formula; symmetry; case; method; remark; result; experiment
Ge2LaScSi2; P2; -; GGA-PBE; -; formation energy from the elements -0.44 eV/atom; -
hollandite Ir4KO8; I4/m; neutral O vacancy (site 2 of 2), supercell size: 26 atoms, reference: pure elements; MACE-MPA-0 (machine-learned potential); -; defect formation enthalpy ΔHf 3.19 eV; -
IrSi4Ti3; Pm; -; SevenNet-l3i5 (machine-learned potential); -; "isotropic shear modulus μ (Hill approximation) 59.69 GPa; Young's modulus E in the Hill approximation 160.5 GPa; Poisson's ratio (Hill) 0.345"; -
MoTi; Cmmm; -; WC; -; "electronic density of states near the Fermi level (within about 0.2 eV) 1.069 states/eV per atom; Fermi velocity averaged over the Fermi surface 4.970 10⁵ m/s"; -
GdGe2Y; Amm2; -; r2SCAN meta-GGA; -; "electronic density of states near the Fermi level (within about 0.2 eV) 0.498 states/eV per atom; Fermi velocity averaged over the Fermi surface 4.472 10⁵ m/s; spin polarization near EF -7.75 %; maximum spin magnetic moment on a single atom 7.133 Bohr magnetons"; -
CrO8V3; Cmmm; Ta incorporated on the vanadium sublattice (site 2 of 2), 1-in-6 replacement; GGA-PBEsol; -; substitutional energy -1.68 eV; -
NiPdSi2; P21; -; GGA-PBEsol; -; minimum distance between any two atoms 2.395 Å; -
InPd2Sr2; C2/c; -; DFT-LDA; -; mean atomic volume 23.9 Å³ per atom; volume 25.54 Å³/atom (diffraction)
Cd2ZnS2Se; I-4m2; (100) surface, 4.1 Å film; TPSS; -; E_vac − E_CBM 3.45 eV; -
Al2N4ScY; Cmmm; -; GGA-PBE; -; mean atomic volume 11.2 Å³ per atom; -
BaO6PbSnTi; F-43m; -; MACE-MPA-0 (machine-learned potential); doubtful: the cell and its end members may not have kept one structure; mixing energy relative to Ba2TiSnO6 and Pb2TiSnO6 in the Fm-3m structure -7.541 meV atom⁻¹; -
BiSbSe2Te; -; nanosheet; GGA-PBEsol; doubtful; valence band maximum below the vacuum level 5.56 eV; -
PtSSe; P-3m1; Bi substituting for Pt, 1 in 8; PBE+D3(BJ); -; substitutional energy 1.16 eV; -
Hf3N4Zr(010) surface; C2/m; 6.4 Å thick; r2SCAN meta-GGA; -; electronic density of states near the Fermi level (within about 0.2 eV) 0.455 states/eV per atom; -
AlGa5N6(10-10) surface; P31m; 4.8 Å thick; HSE06@PBE; -; E_vac − E_CBM 3.81 eV; -
PtS2; P-3m1; nanosheet, number of layers: 3; HSE06 hybrid DFT; -; calculated minimum direct energy gap 1.764 eV; -